Compound	Space group	System	Functional	Result	measured
tetragonal KN₃	-	-	r2SCAN+D3(BJ)	atomic volume 15.9 Å³/atom	volume 16.62 Å³/atom (diffraction)
Li2Ga	Cmcm	+2% uniaxial strain along [010], other dimensions held	LDA	DOS within ~0.2 eV of EF 0.235 states/eV per atom; elastic strain energy 0.976 meV per atom; uniaxial tensile stress (negative in compression) 1.144 GPa	-
In2AlAs3	C2221	on the lattice of In2AlP3	r²SCAN	calculated smallest valence-to-conduction band gap at the same k-point 1.528 eV	-
tetragonal Cr₂SrC₂	No. 139	(001) biaxial strain, ε = -0.5%	r²SCAN	lattice parameter a 3.658 Å; lattice parameter c 10.81 Å; theoretical density 4.951 g/cm³; average nearest-neighbor distance 2.240 Å; shortest center-to-vertex distance in the Sr coordination polyhedron 3.209 Å; maximum first-shell Sr–neighbour separation r_max 3.658 Å	-
NiPd2In3	P-3m1	-	HSE12s	calculated bandgap 0.00 eV	-
orthorhombic ordered Sn₀.₂₅Ge₀.₁₂₅Si₀.₆₂₅	No. 35	-	GFN1-xTB (tight binding)	incompressibility 71 GPa	-
orthorhombic Bi₂La₃Se	No. 71	-	HSE06	calculated bandgap 0.00 eV	-
Cs3TaTe2Po2	Fmm2	-	PET-MAD-S 1.6 (machine-learned potential)	atomic volume 49.8 Å³/atom	-